DFT results

We ran DFT-LDA on bromine at the polonium position in Al2 Hg1 Po4 (space group I-4, #82) (1/20 substitution) and found that its computed widest gap in the density of states around EF is 0.323 eV and its computed energy of the lowest unoccupied state relative to the highest occupied state is 0.000 eV.
We ran vdW-DF-cx on the (001) surface of Ti3ZnAl (space group Cmcm) (7.8 Å film) and found that its mean density of states in a window of roughly ±0.2 eV centred on EF is 1.330 states/eV per atom.
When the (101) surface of Ba2SmCu3O6 (space group P4/mmm) (3.7 Å film) is calculated with DFT (PBEsol), the mean nearest-neighbor separation is 2.000 angstrom, the distance between the top and bottom atomic planes of the slab is 2.384 angstrom and the minimum interatomic distance is 1.738 angstrom.
When the (100) face of orthorhombic SrIrO₃ (8.4 Å thick layer) is calculated with HSE06 hybrid DFT (remark: doubtful: it includes the strain energy of another functional's geometry), the surface energy is 1.27 J m-2.
We ran r2SCAN meta-GGA on scandium at the aluminum position (site 1 of 7) in Al7 As1 Ga1 N7 (space group Pm, #6) (1/14 substitution) and found that its a-axis length is 5.207 angstrom, its unit cell dimension b is 3.241 angstrom, its c is 11.30 angstrom, its mean distance between the dopant and its 4 nearest neighbours is 2.101 angstrom and its ΔV/V (per-atom volumes) is 2.075 %.
When Co4 Ni1 (space group Immm, #71) is calculated with SevenNet-0 (machine-learned potential) (remark: without LO-TO splitting), the highest optical phonon frequency at Γ is 247 cm^-1.
We ran rVV10 on a 2D form of Ca1 Mg1 P2 Se6 (space group R3, #146) (1-layer slab) and found that its ionization potential is 6.26 eV.
When a neutral tin-site vacancy in Nb1 Sn1 Y1 (space group P4/nmm, #129) (24-atom cell, chemical potentials of the pure elements) is calculated with r2SCAN meta-GGA, the formation energy is 3.84 eV.
We ran HSE06 hybrid DFT on a neutral iridium-site vacancy in Ir1 Ni3 Si4 (space group R3, #146) (32-atom host supercell) and found that its mean density of states in a window of roughly ±0.4 eV centred on EF is 0.242 states/eV per atom.
We ran PET-OMAD-S (machine-learned potential) on a neutral aluminum-on-gold antisite defect in Al3 Au1 Zr2 (space group R-3m, #166) (48-atom cell, chemical potentials of the pure elements) and found that its formation energy is 0.63 eV.
When the (101) face of Ga4 Hf1 V2 (space group I4/mmm, #139) (12.0 Å thick layer) is calculated with DFT (PBEsol), the workfunction is 4.68 eV.
When Au1 Cu2 In4 Pd1 Sn8 (space group C2/m, #12) is calculated with PET-OMat-S (machine-learned potential), the formation enthalpy is -0.02 eV per atom.
When a neutral titanium-on-zirconium antisite defect in Sn1 Ti1 Zr1 (space group P31m, #157) (27-atom cell, chemical potentials of the pure elements) is calculated with r2SCAN meta-GGA, the formation energy is 0.74 eV.
When C3 Nb3 Ta1 (space group Cmcm, #63) is calculated with PET-OMAD-S (machine-learned potential), the compression modulus is 251 GPa.
When a neutral Zn-on-Mg antisite (next to 1 S and 3 Te) in Mg2Zn5STe6 (space group R3m) (42-atom cell, from the pure elements) is calculated with DFT-LDA (remark: doubtful: it includes the strain energy of another functional's geometry), the formation energy is 0.85 eV.
When UCdO4 (space group Cmmm) is calculated with DFT (PBEsol), the volume is 14.1 Å^3/atom. Measurements on it find a volume of 14.09 Å³/atom (diffraction).
When the (100) face of Pt1 Y3 (space group Pnma, #62) (3.5 Å thick layer) is calculated with DFT (PBEsol), the computed band-gap energy is 0.00 eV.
We ran DFT (PBEsol) on Ag1 Br3 (space group R-3m, #166) and found that its formation enthalpy is -0.32 eV per atom.
We ran r2SCAN meta-GGA on Cd1 Mg5 O6 (space group Cm, #8) and found that its computed band-gap energy is 2.68 eV.
We ran HSE06 hybrid DFT on CrB-type ScSi (space group Cmcm) and found that its mean density of states in a window of roughly ±0.4 eV centred on EF is 0.391 states/eV per atom.
When the (11-20) face of Co1 Cu2 Ni1 (space group R3m, #160) (6.2 Å thick layer) is calculated with DFT (PBEsol), the mean nearest-neighbor separation is 2.383 angstrom, the distance between the top and bottom atomic planes of the slab is 4.926 angstrom and the minimum interatomic distance is 2.290 angstrom.
We ran HSE06 hybrid DFT on the (001) face of Au1 Ni6 Zn5 (space group P2/m, #10) (12.5 Å thick layer) and found that its computed band-gap energy is 0.00 eV.
We ran BEEF-vdW on Ag5 Al1 Co2 (space group P4mm, #99) and found that its computed band-gap energy is 0.00 eV.
We ran r2SCAN meta-GGA on Fe2 Ni9 Pt1 (space group Cmmm, #65) and found that its net spin moment is 1.07 μB/atom.
We ran DFT (PBEsol) on LaPtPdIn (space group P63mc) and found that its stiffness matrix element C33 is 140.3 GPa, its stiffness matrix element C44 is 36.61 GPa, its Hill-averaged Poisson ratio is 0.348, its longitudinal wave velocity of the polycrystalline aggregate is 3.787 km/s, its isotropic aggregate VS is 1.827 km/s and its Debye temperature derived from elastic moduli is 220.5 K.
We ran DFT (PBEsol) on Ca2 In1 Zn3 (space group Cm, #8) and found that its Debye temperature derived from elastic moduli is 286.5 K.
When a neutral iridium-on-nickel antisite defect in Ir1 Ni1 Sc1 Y1 (space group F-43m, #216) (32-atom cell, chemical potentials of the pure elements) is calculated with PET-OMat-S (machine-learned potential), the formation energy is -0.71 eV.
We ran HSE12s on the (11-20) surface of Hf4GaSnN2 (space group P-6m2) (4.8 Å film) and found that its workfunction is 3.46 eV.
We ran EAM (force field) on Ag8 Al1 (space group I4/mmm, #139) (remark: without LO-TO splitting) and found that its highest optical phonon frequency at Γ is 215 cm^-1.
We ran r2SCAN+SOC on niobium at the lanthanum position in T′-lanthanum cuprate (space group I4/mmm, #139) (1/10 substitution) (remark: doubtful: it includes the strain energy of another functional's geometry) and found that its energy of substitution is 0.66 eV.
We ran mBEEF on lead at the antimony position in S1 Sb2 Sn2 Te4 (space group P-3m1, #164) (1/8 substitution) and found that its computed energy of the lowest unoccupied state relative to the highest occupied state is 0.000 eV.
We ran DFT (PBEsol) on the (10-10) face of Ir3 V1 (space group P6₃/mmc, #194) (9.4 Å thick layer) and found that its mean density of states in a window of roughly ±0.2 eV centred on EF is 0.755 states/eV per atom.